Simulation summary

PET-MAD-S 1.6 (machine-learned potential) predicts that orthorhombic Al₂In₂AsPSb₂ (Pmm2, no. 25) (uniaxial [100] strain of -1.5%) has an energy relative to the unstrained structure of 1.411 meV atom⁻¹ and a uniaxial stress (tension positive) of -1.076 GPa.
PBE+D2 gives beta-quartz silicon(IV) oxide a computed smallest direct gap of 5.757 eV. When SiO2 (P42/mnm) is measured, the optical gap is 8.75 eV (single crystal, 290 K, optical absorption threshold).
GGA-PBE gives hexagonal CoRu₃ (P-6m2, no. 187) a computed band gap of 0.0 eV.
DFT-LDA gives cubic Ga₄Cr (Im-3m, no. 229) a heat of formation of -0.2 eV/atom.
GGA-PBEsol gives tetragonal bismuth oxysulphide (Bi₂O₂S) (I4/mmm, no. 139) (using the Bi₂O₂Se cell parameters) a computed smallest direct gap of 1.485 eV.
GGA-PBEsol predicts that MnAl (Pm-3m) (on the lattice of MnPt) (remark: doubtful) has a near-Fermi-level density of states (DOS, window half-width ≈ 0.2 eV) of 1.006 states/eV per atom, an avg. Fermi velocity vF of 2.928 10⁵ m/s and a spin polarization ratio near the Fermi energy of -21.19 %.
LDA+U gives orthorhombic SnTiSi₂O₈ (Pmmm, no. 47) (remark: doubtful: it includes the strain energy of another functional's geometry) a relative energy E_rel (reference: Immm ordering) of 9.809 meV atom⁻¹.
PET-OMat-S (machine-learned potential) predicts that CoF2 (P42/mnm) has a Voigt–Reuss–Hill shear modulus of 36.34 GPa, a Hill Young's modulus EH of 96.89 GPa, an isotropic Poisson ratio (VRH) of 0.333, a longitudinal sound speed in the polycrystalline material of 5.724 km s⁻¹, a transverse acoustic velocity vT in polycrystalline form of 2.865 km s⁻¹ and a θD from the mean sound velocity of 416.6 K. As measured, it has a shear modulus of 39.22 GPa (rutile, 298 K, Hill average from single-crystal elastic constants, resonance), a Poisson's ratio of 0.347 (rutile, 298 K, Hill average from single-crystal elastic constants, ultrasonic pulse), a longitudinal speed of sound of 5.438 km/s (rutile, 298 K, isotropic Hill average from single-crystal elastic constants, resonance), a transverse speed of sound of 2.922 km/s (rutile, 298 K, isotropic Hill average from single-crystal elastic constants, resonance) and a Debye temperature of 422.5 K (rutile, 298 K, from elastic constants, from Hill average sound velocities at room temperature, ultrasonic pulse).
HSE06@PBE predicts that NaAgO (I4/mmm) has a computed smallest direct gap of 2.604 eV.
PET-OMAD-S (machine-learned potential) predicts that tetragonal AlCd₃ (P4/mmm, no. 123) (using the Ga₃Al cell parameters) has a softest optical mode frequency at q = 0 (negative if unstable) of 68.26 cm⁻¹.
PBE0@PBE gives trigonal dilithium hexafluorozirconate (under biaxial strain of +0.5% in the (0001) plane) a computed band gap of 10.3 eV.
GGA-PBEsol gives trigonal In₃NiPd (P3m1, no. 156) (uniaxial [0001] strain of +1.5%) (remark: doubtful) an energy relative to the unstrained structure of 2.095 meV atom⁻¹.
PET-OMAD-S (machine-learned potential) predicts that orthorhombic Li₅PS₄Cl₂ (Amm2, no. 38) (under biaxial strain of +0.5% in the (001) plane) has an energy relative to the unstrained structure of 0.177 meV atom⁻¹ and an average in-plane normal stress (+ tensile, − compressive) of 0.317 GPa.
AM05 predicts that hexagonal Mn₄S₂TeSe (P-6m2, no. 187) (remark: not the ground state) has a near-Fermi-level density of states (DOS, window half-width ≈ 0.2 eV) of 0.816 states/eV per atom, a spin polarization ratio near the Fermi energy of -4.81 % and a highest spin magnetic moment among all atomic sites of 3.574 Bohr magnetons.
MACE-MPA-0 (machine-learned potential) gives orthorhombic Hf₃N₂O₃ (Cmc2₁, no. 36) an atomic volume of 14 Å3/atom.
GGA-PBE predicts that hexagonal Pb₄Hg₃InNa₈ (P-6m2, no. 187) ((0001) plane strained biaxially by +3%, remaining dimensions unchanged) has an average nearest-neighbour interatomic distance of 3.261 Å, a smallest first-neighbour distance of mercury of 3.124 Å and a d_max from Hg to its first coordination shell of 3.763 Å.